When NaCl (Fm-3m) is measured, the volume is 22.43 Å³/atom (298 K, diffraction).
Q: What does MACE-MPA-0 (machine-learned potential) give for table salt (NaCl) (R3m)?
A: The volume per atom is 31.0 Å3/atom.

Experiment gives HgS (F-43m) a volume of 25.05 Å³/atom (diffraction).
Q: What does DFT-PBEsol give for mercuric sulfide (HgS) (P3m1)?
A: The volume per atom is 25.4 Å3/atom.